Simulation summary

According to PET-OMat-S (machine-learned potential), MoN (space group I4/mmm) (remark: doubtful: it includes the strain energy of another functional's geometry) has an E − E(NiAs-type) of 224.2 meV atom⁻¹. At the SevenNet-l3i5 (machine-learned potential) level, monoclinic ordered Sc0.5In0.5N (space group C2/m, monoclinic) shows a cell volume per atom of 12.4 A^3/atom. According to DFT-r2SCAN, trigonal Zn3S2Se (space group P3m1, trigonal) ((0001) plane strained biaxially by +4.5%, remaining dimensions unchanged) has a mean NN distance of 2.402 Å, a shortest center-to-vertex distance in the Se coordination polyhedron of 2.485 Å and a first-shell Se bond distance (max.) of 2.489 Å. At the DFT-PBE level, monoclinic Al2Ga3InN6 (space group Cm, monoclinic) ([010] axis strained uniaxially by -1%) (remark: doubtful) shows a harmonic average of the effective mass of holes over crystal directions of 0.561 mₑ. According to DFT-PBEsol, L21 InCu2Lu has a formation enthalpy of -0.35 eV atom⁻¹. According to SevenNet-0 (machine-learned potential), monoclinic indium metaphosphate (InP3O9) (space group Cc, monoclinic) (under biaxial strain of +0.8% in the (001) plane) has an energy relative to the unstrained structure of 0.592 meV atom⁻¹ and a half-trace of the in-plane stress tensor (compression negative) of 0.849 GPa. Experiment gives SiO2 (P6222) a volume of 13.23 Å³/atom (diffraction). According to LAK, high quartz (silicon dioxide) has a cell volume per atom of 13.6 A^3/atom. At the vdW-DF-cx level, monoclinic silver plumbite (Ag2PbO2) (space group C2/c, monoclinic) (under biaxial strain of +1.5% in the (001) plane) shows an energy relative to the unstrained structure of 0.915 meV atom⁻¹ and a half-trace of the in-plane stress tensor (compression negative) of 0.587 GPa. According to HSE06@PBE, monoclinic zinc metasilicate (ZnSiO3) (space group C2/m, monoclinic) ([010] axis strained uniaxially by -2.25%) has a calculated band gap of 4.77 eV. At the r²SCAN+D3(BJ) level, monoclinic Sc6Se2Te7 (space group C2/m, monoclinic) shows a harmonic average of the effective mass of holes over crystal directions of 0.317 mₑ. At the revPBE+D3(BJ) level, cubic AgLuCs2I6 (space group Fm-3m, cubic) shows a cell volume per atom of 42.9 A^3/atom. At the DFT-PBEsol level, tetragonal VMnNaF6 (space group P4_2nm, tetragonal) (under biaxial strain of +0.5% in the (001) plane) shows a cell volume per atom of 12.9 A^3/atom. Measurements on unstrained Ag2CO3 (P21/m) find a volume of 12.57 Å³/atom (diffraction). According to vdW-DF-C09, Ag2CO3 (space group P21/m) (+1.5% biaxial strain in the (100) plane) has a cell volume per atom of 12.2 A^3/atom. According to PET-OMat-S (machine-learned potential), tetragonal Ni6FeMn (space group P4/mmm, tetragonal) has a cell volume per atom of 11.2 A^3/atom. At the LDA (VWN) level, NiCoB2 (space group P21/m) (-1% uniaxial strain along [100]) shows an average DOS within approximately ±0.2 eV of the Fermi level of 0.485 states/eV per atom. When unstrained GeO2 (rutile, P42/mnm) is measured, the band gap is 4.6 eV. At the HSE06@PBE level, tetragonal germanium oxide (under biaxial strain of +1.5% in the (110) plane) shows a calculated minimum direct band gap of 2.562 eV.